Simulation summary

Q: What does r²SCAN+U give for Fe<sub>2</sub>O(SO<sub>4</sub>)<sub>2</sub> in No. 12?
A: The CBM effective mass is 39.00 mₑ.

Q: What does r2SCAN give for Y<sub>3</sub>MgCo in No. 2?
A: The total magnetic moment per atom is 0.00 μ_B/atom.

Q: What does HSE06 give for Ba<sub>6</sub>As<sub>3</sub>Br<sub>2</sub>Cl in No. 164?
A: The theoretical bandgap is 1.76 eV.

Task: estimate the r2SCAN result for La2Ir4SnAs3 in P-4m2.
Answer: modulus of rigidity (G) 53.8 GPa, Young's modulus (Y) 145 GPa, Poisson's ratio σ 0.35, density 11.9 g cm⁻³, bulk modulus (K) 156 GPa and universal anisotropy index A^U 0.44

Task: estimate the r²SCAN+rVV10 result for Mg<sub>2</sub>BrCl<sub>3</sub> in No. 166.
Answer: valence-band separation E<sub>v1</sub> − E<sub>v2</sub> 0.07 eV

Task: estimate the r2SCAN result for Ba<sub>4</sub>SnP in No. 123.
Answer: Fermi-level density of states g(E<sub>F</sub>) in the presence of SOC 0.28 per eV per atom

Task: estimate the r²SCAN+rVV10 result for RuC4O4 in Ibam.
Answer: theoretical direct-gap volume deformation potential a<sub>V</sub> 1.09 eV and bulk modulus (K) 13.6 GPa

Q: What does r2SCAN give for Zr<sub>2</sub>Ti<sub>3</sub>Ru in No. 166?
A: The PDOS(E<sub>F</sub>) of zirconium 4d orbitals per eV per atom of Zr is 0.98, the PDOS(E<sub>F</sub>) of titanium 3d orbitals per eV per atom of Ti is 1.12 and the PDOS(E<sub>F</sub>) of ruthenium 4d orbitals per eV per atom of Ru is 0.10.

Q: What does r2SCAN give for ScMg<sub>3</sub>Cu<sub>8</sub> in No. 160 (remark: metallic, and in good metals electrons carry most of the heat)?
A: The B/G is 2.64, the longitudinal wave speed c<sub>L</sub> is 5.15 km/s, the S-wave velocity V<sub>S</sub> is 2.58 km/s, the average speed of sound is 2.89 km/s, the Debye temperature T<sub>D</sub> is 356 K and the κ<sub>ph</sub>,min is 0.98 W/(m·K).

Q: What does r2SCAN give for Au5Sn in R32?
A: The Fermi-level density of states g(E<sub>F</sub>) in the presence of SOC is 0.28 per eV per atom.

Task: estimate the r2SCAN result for ZrAu8 in I4/mmm.
Answer: theoretical energy gap including spin-orbit interaction 0.00 eV

Q: What does HSE06 give for Li<sub>2</sub>SnN<sub>2</sub> in No. 164?
A: The theoretical bandgap is 3.18 eV.

Task: estimate the r²SCAN shifted to the HSE06 gap result for KSrPO4 in Pnma.
Answer: static index of refraction (electronic only) 1.64, clamped-ion dielectric permittivity ε(∞) 2.68, refractive index at 589 nm 1.65, long-wavelength Δn 0.011, double refraction for 589 nm light 0.011 and Abbe number 76

Q: What does r2SCAN give for CrU2N3 in Immm?
A: The number of 3d electrons per chromium atom in filled states is 4.5, the barycentre of the filled part of the Cr 3d band referenced to the Fermi energy is -2.55 eV, the number of 6d electrons per uranium atom in filled states is 1.9, the barycentre of the filled part of the U 6d band referenced to the Fermi energy is -3.88 eV, the number of 5f electrons per uranium atom in filled states is 2.8 and the barycentre of the filled part of the U 5f band referenced to the Fermi energy is -1.29 eV.

Task: estimate the r2SCAN result for BaMn<sub>4</sub>O<sub>8</sub> in No. 87.
Answer: average spin moment per Mn atom including induced moments 3.49 μ_B

Experimentally, InPS4 (I-4) has a band gap of 3.44 eV.
Q: What does HSE06 give for InPS<sub>4</sub> in No. 112?
A: The theoretical direct band gap is 3.40 eV and the theoretical energy gap including spin-orbit interaction is 3.26 eV.